Simulation summary

formula; symmetry; functional; result; experiment
LuPd2Au; I-4m2; DFT (r2SCAN); "density 14.00 g/cm³; energy above competing phases 46 meV/atom; cohesive energy 4.86 eV/atom; states at Fermi level 0.28 per eV per atom"; -
Ba2ZnTeO6; Fm-3m; DD-r2SCANH with spin-orbit coupling; calculated band gap 3.8 eV; Ba2ZnTeO6 (12-layer polytype, R-3m): band gap 3.52 eV (powder, UV-visible absorption)
Mo₂MgBaO₈; P3̄m1; DFT (r2SCAN); magnetic moment 0.0 μB/atom; -
GaZn₅Nb₂; I4/mmm; DFT (r2SCAN); magnetic moment 0.0 μB/atom; -